DFT results

## Li2PbSn2 (P4/mmm)
r2SCAN meta-GGA results
share of sunlight that a flat surface absorbs: 16 %
plasmonic quality −ε1/ε2 at 300 nm: 0.32
reflectance at 300 nm: 37 %
transmittance of daylight through a film 10 nm thick: 23 %

## CaThBe2Si2 (P-3m1, no. 164)
r2SCAN meta-GGA results
calculated band gap: 0.00 eV

## KLuSe2 (R-3m)
HSE06 hybrid DFT results
calculated band gap: 2.83 eV

## AcZn3N3 (P63/m, no. 176)
r2SCAN meta-GGA results
mean electron mass: 0.23 electron masses

## WGeSi (P4/nmm, no. 129)
r2SCAN meta-GGA results
phonon-limited resistivity at 300 K along the best direction in r2SCAN: 9.75 μΩ cm
ratio of the highest to the lowest resistivity by direction in r2SCAN: 1.33
phonon-limited resistivity at 77 K by Ziman's formula in r2SCAN: 1.39 μΩ cm
rise of the phonon-limited resistivity with temperature at 300 K in r2SCAN: 0.39 % per K
Drude lifetime of the electrons at 300 K in r2SCAN: 51.7 fs
plasma energy in r2SCAN: 2.85 eV

## Hg3Sb2F12 (P-1)
r²SCAN+D4 results
volume: 18.6 Å³ per atom

## GeSiO4 (I-4, no. 82)
a calculation of effective masses (r²SCAN on HSE06's structure, without spin-orbit coupling) results
mean hole mass: 13.20 mₑ
density-of-states mass of the electrons: 0.54 mₑ
electron mass in the lightest direction: 0.53 mₑ
electron mass in the heaviest direction: 0.56 mₑ
electrons' distance to the next band at their edge: 3.95 eV
density-of-states mass of the holes: 23.98 mₑ

## PbGe2S3 (Ama2, no. 40)
HSE06 hybrid DFT results
calculated least direct gap: 1.27 eV

## Mo2S (P4/nmm, no. 129)
r²SCAN+rVV10 results
net moment: 0.00 μB per atom

## Li5Al3Si2P2 (P-4m2, no. 115)
HSE06 hybrid DFT results
calculated least direct gap: 0.95 eV
density: 1.95 g/cm³
energy above competing phases: 24 meV/atom

## ZrTe3Cl6 (P2, no. 3)
HSE06+D3 results
volume: 28.8 Å³ per atom

## SrGa2IBr5 (P212121, no. 19), window: 120 400
r²SCAN+rVV10 results
strongest Raman line between 120 and 400 cm⁻¹: 161 cm⁻¹
scattering efficiency of the strongest Raman line between 120 and 400 cm⁻¹: 567.3 10⁻⁹ per cm and steradian
scattering efficiency of all the Raman lines between 120 and 400 cm⁻¹, longitudinal ones aside: 829.8 10⁻⁹ per cm and steradian
share of the strongest Raman line between 120 and 400 cm⁻¹ in the spectrum's area: 39 %
highest vibration at Γ, without the longitudinal shift: 318 cm⁻¹

## tetragonal dicopper sulfide
PBEsol, at 300 K with vibrations results
volume at 300 K with vibrations by PBEsol: 14.35 Å³ per atom
observed: volume 15.02 Å³/atom (diffraction)

## Tl2InTaS4 (I-42m)
r²SCAN+rVV10 results
change of the mean refractive index with pressure: 68.06 10⁻³ per GPa
largest stress-optic coefficient: 39.5 per TPa
largest acousto-optic figure of merit for longitudinal sound: 279.65 10⁻¹⁵ s³/kg
largest Brillouin figure n⁷p²/ρv: 3654.6 10⁻⁹ m² s/kg

## ferroelectric lithium metaniobate (R3c, no. 161), temperature: 300, grain: 20
r2SCAN meta-GGA results
lattice thermal conductivity in its best direction at 300 K by the Boltzmann equation in r2SCAN: 5.53 W/(m K)
lattice thermal conductivity in its worst direction at 300 K by the Boltzmann equation in r2SCAN: 4.08 W/(m K)
ratio of the best direction's lattice thermal conductivity to the worst's at 300 K by the Boltzmann equation in r2SCAN: 1.36
mean lattice thermal conductivity with one isotope of each element at 300 K by the Boltzmann equation in r2SCAN: 4.57 W/(m K)
mean width of the phonons, as a share of their frequency, at 300 K by the Boltzmann equation in r2SCAN: 3.0 %
share of the lattice thermal conductivity that is tunnelling between modes at 300 K by the Boltzmann equation in r2SCAN: 10 %

## Cs2SrPbF6 (R-3, no. 148)
HSE06 hybrid DFT results
calculated band gap: 6.29 eV